DFT results

r2SCAN meta-GGA run on AgSe4Te (P2/c), (110) facet, 7.9 Å thin film finished: electron work function = 5.1 eV
r2SCAN meta-GGA run on AsCdGeP (I2_12_12_1) finished: crystallographic density D_x = 5.067 g/cm³, average nearest-neighbour interatomic distance = 2.429 Å, unit-cell edge length a = 5.826 Å, b-axis length = 5.907 Å, c-axis length = 11.08 Å, mean separation ⟨d⟩ between phosphorus and its 4 closest neighbors = 2.466 Å
HSE06 hybrid DFT run on BaSe2Te (C2/c), neutral selenium vacancy (V_Se), cell size N_atoms = 32 finished: computed largest gap near E_F = 1.130 eV, computed energy of the lowest unoccupied state relative to the highest occupied state = 1.130 eV
MACE-MPA-0 (machine-learned potential) run on AlBaHSn (P3m1), neutral barium vacancy (V_Ba), 36-atom supercell, referenced to the pure elements finished: energy of formation = 3.0 eV
r²SCAN-L run on BiSe4Te (P-1), atomically thin sheet, layer count 2 finished: computed bandgap energy = 0.0 eV
HSE06 hybrid DFT run on CoGeZr2 (P2_1/m), (110) facet, 9.0 Å thin film (remark: doubtful: it includes the strain energy of another functional's geometry) finished: surface energy σ = 2.1 J m⁻²
PBEsol0 run on monoclinic yttrium(III) oxide (C2/m) finished: computed largest gap near E_F = 6.350 eV, computed energy of the lowest unoccupied state relative to the highest occupied state = 6.350 eV; vs experiment: Y2O3 (Ia-3): band gap 5.6 eV (approximate value)
DSH run on O8Ta2Zn3 (C2/c) finished: computed largest gap near E_F = 6.662 eV, computed energy of the lowest unoccupied state relative to the highest occupied state = 6.662 eV; vs experiment: band gap 4.5 eV (powder, UV-Vis diffuse reflectance)
r²SCAN+rVV10 run on HfPt2S3Se3 (P3m1), Bi substituting for Se (site 2 of 3), 1 in 12 (remark: doubtful: the moment doesn't fit the electron count, so bands are partly filled on this k-mesh) finished: net spin magnetic moment per cell = 0.778 μ_B, highest spin moment of any atom = 0.235 μ_B
rVV10 run on CuC2NH2Br (P-1), sheet, 2 layers finished: E_vac − E_VBM = 4.7 eV
DFT (PBEsol) run on BiInTe (Pnma), (010) facet, 6.7 Å thin film (remark: doubtful: the gap is so narrow that the bands may be crossed or inverted) finished: computed bandgap energy = 0.0 eV
LAK run on CN2Si3W6 (P2) (remark: doubtful: it includes the strain energy of another functional's geometry) finished: enthalpy of mixing ΔH_mix from the Pmm2 end members W2SiN and W2SiC = -13.89 meV atom⁻¹
HSE06 hybrid DFT run on tantalum(V) oxide (Ta2O5) (Cmmm), selenium substituting for oxygen (Se_O) (site 3 of 3), sublattice concentration 1/30 finished: unit-cell edge length a = 3.815 Å, b-axis length = 13.23 Å, c-axis length = 3.820 Å, mean dopant–neighbour distance over the 2 closest atoms = 2.566 Å, relative change in mean atomic volume = 0.329 %
BLYP run on beta-mercury tetraborate finished: computed largest gap near E_F = 4.353 eV, computed energy of the lowest unoccupied state relative to the highest occupied state = 2.096 eV
DFT-LDA run on SnGe5 (P63mc), neutral Li interstitial, 48-atom cell, Ge-rich (remark: doubtful: it includes the strain energy of another functional's geometry) finished: energy of formation = -0.4 eV
r²SCAN+SOC run on AlMoN2Ta2 (P2_1/m), neutral aluminum-on-tantalum antisite (Al_Ta) (site 2 of 2), cell size N_atoms = 24 finished: density of states N(E) averaged over approximately E_F ± 0.4 eV = 0.239 states/eV per atom
DFT (PBEsol) run on Ni3Si2Y (P6_3/mmc), neutral silicon vacancy (V_Si), 36-atom supercell, referenced to the pure elements finished: energy of formation = 2.9 eV
DFT (PBEsol) run on Ba2YS3 (C2/m), (010) surface, 12.6 Å film finished: electron work function = 2.6 eV
HSE06 hybrid DFT run on BiGaSe3 (P2_1/m), (010) facet, 7.8 Å thin film (remark: doubtful: the cells may differ in a second way, such as a distortion that only some of them made, so their differences needn't come from the stated change) finished: E_vac − E_CBM = 3.7 eV
PBEsol+D3(BJ) run on Au2Ba2O8Sr3 (Fmm2) (remark: doubtful: it includes the strain energy of another functional's geometry) finished: enthalpy of mixing ΔH_mix from the I4/mmm end members Ba5Au2O8 and Sr5Au2O8 = -0.240 meV atom⁻¹
HISS run on Al3AsSb2 (I-4m2), (100) surface, 4.3 Å film finished: E_vac − E_CBM = 3.5 eV
r2SCAN meta-GGA run on Nb2PZr (Cmcm), hafnium substituting for niobium (Hf_Nb), sublattice concentration 1/12 finished: unit-cell edge length a = 3.545 Å, b-axis length = 9.997 Å, c-axis length = 8.047 Å, mean dopant–neighbour distance over the 11 closest atoms = 2.948 Å, relative change in mean atomic volume = 0.702 %
HISS run on CoO4V (Cmcm), (100) facet, 8.1 Å thin film finished: E_vac − E_CBM = 4.6 eV
r2SCAN meta-GGA run on Ga2S2Te (I4_1md), phosphorus substituting for gallium (P_Ga), sublattice concentration 1/12 finished: substitution energy E_sub = 2.7 eV